RhFeBaP₂ in #119 by SevenNet-0 (machine-learned potential) → atomic volume 19.4 Å^3/atom
InAl3P3Sb in Pm by GFN1-xTB (tight binding) → atomic volume 23.1 Å^3/atom
Ga₂Nb₃Ta₃N₂ in #8 by DFT (r2SCAN) → atomic volume 14.4 Å^3/atom
Zn₄AgAu₂ in #12 by PET-OMat-S (machine-learned potential) → atomic volume 17.3 Å^3/atom
GaHf₆Sb₂ in #189 by DFT-PBEsol → atomic volume 20.6 Å^3/atom
TiZrN in #59 by DFT-PBEsol → atomic volume 14.1 Å^3/atom
InZn₂Y₈ in #12 by DFT (r2SCAN) → atomic volume 27.9 Å^3/atom
NbTe₂ (niobium ditelluride) in #8 by DFT (LDA) → atomic volume 25.0 Å^3/atom [measured: NbTe2 (C2/m): volume 26.20 Å³/atom (diffraction)]
Rh₅CoMo₂ in #38 by DFT-PBEsol → atomic volume 13.4 Å^3/atom
Ag₂CoY₈ in #12 by WC → atomic volume 25.6 Å^3/atom
Hf₅Te₄ in #87 by MACE-MPA-0 (machine-learned potential) → atomic volume 24.6 Å^3/atom
Ag₄LaBa₃ in #123 by MACE-MPA-0 (machine-learned potential) → atomic volume 33.3 Å^3/atom
TiS2 in R3m by rev-vdW-DF2 → atomic volume 18.8 Å^3/atom [measured: TiS2 (C2/m): volume 39.12 Å³/atom (diffraction)]
WV₂Si₆ in #21 by DFT (r2SCAN) → atomic volume 12.8 Å^3/atom
Zn₂CsBO₃Cl₂ in #155 by DFT (r2SCAN) → atomic volume 23.1 Å^3/atom
ScNbC2 in P63/mmc by DFT (r2SCAN) → atomic volume 11.8 Å^3/atom
Li₃PTe₄ in #31 by DFT-PBEsol → atomic volume 28.5 Å^3/atom
WLiRbO₄ in #82 by hybrid DFT (HSE06) → atomic volume 19.2 Å^3/atom
RuNb₈ in #139 by DFT-PBEsol → atomic volume 16.9 Å^3/atom
SnCe₃S₈ in #221 by SevenNet-0 (machine-learned potential) → atomic volume 23.4 Å^3/atom
PtCu3 in Pm-3m by PET-MAD-S 1.6 (machine-learned potential) → atomic volume 12.5 Å^3/atom
Ni₂RhSc₃ in #123 by PET-OMat-S (machine-learned potential) → atomic volume 16.2 Å^3/atom
Ga₂CuBa in #63 by DFT (r2SCAN) → atomic volume 22.8 Å^3/atom
CaTiO₃ (calcium titanate) in #148 by hybrid DFT (HSE06) → atomic volume 12.1 Å^3/atom [measured: CaTiO3 (Pnma): volume 11.18 Å³/atom (diffraction)]
GaTeSiAs in #156 by HSE06+D3 → atomic volume 26.6 Å^3/atom
WNiFe₂ in #123 by MACE-MPA-0 (machine-learned potential) → atomic volume 11.8 Å^3/atom
Fe₄Sb₄Se₃S in #1 by DFT-PBEsol → atomic volume 17.1 Å^3/atom
AlAg₂ZnBa₄ in #25 by PET-OMat-S (machine-learned potential) → atomic volume 37.2 Å^3/atom
MoCr₃Nb₂ in #166 by HSE12s → atomic volume 14.3 Å^3/atom
CuCoPd₂O₄ in #10 by DFT (r2SCAN) → atomic volume 10.7 Å^3/atom
Ta₂S₃ in #11 by PET-OMAD-S (machine-learned potential) → atomic volume 17.1 Å^3/atom
BaTiAsPO8 in P3 by DFT (LDA) → atomic volume 13.3 Å^3/atom